According to rigid-ion Morse (force field), MgZnO2 (P-3m1, no. 164) (+2.4% uniaxial strain along [11-20], other dimensions held) (remark: without LO-TO splitting) has a highest zone-center phonon of 700 cm-1.

At the PBE level, Ba2TiSnO6 (Fm-3m, no. 225) shows a formation energy of -2.7 eV/atom.

At the CHGNet 0.3.0 (machine-learned potential) level, Sr2ZrSnO6 (P4/mmm, no. 123) shows a volume of 14 Å³/atom.

At the PBE level, Mn3ZnN (Pm-3m, no. 221) (on the lattice of Ni3ZnN) shows a magnetic moment of 0.8 μB/atom.

Measurements on BaZr0.5Sn0.5O3 (alloy, Pm-3m) at ambient pressure find a band gap of 4.2 eV (UV-vis diffuse reflectance at room temperature). At the HSE06@PBE level, Ba2ZrSnO6 (P4/mmm, no. 123) (at 12 GPa) shows a calculated band gap of 5.5 eV.

At the PBE level, Zr2CN (P4/mmm) (+2.4% biaxial strain in the (001) plane) shows a lattice constant a of 3.370 Å, a lattice constant c of 4.604 Å, a density of 6.619 g/cm³, a mean distance to the nearest neighbour of 2.302 Å, a shortest distance from N to its first shell of neighbours of 2.302 Å and a longest distance from N to its first shell of neighbours of 2.383 Å.

At the PBEsol level, TiO2 (P3221, no. 154) (-2.4% biaxial strain in the (11-20) plane) shows a strain normal to the (11-20) plane of -0.969 %.

According to r²SCAN, LiCoF4 (P21/c) (-2% uniaxial strain along [100]) (remark: not the ground state) has a calculated band gap of 1.1 eV.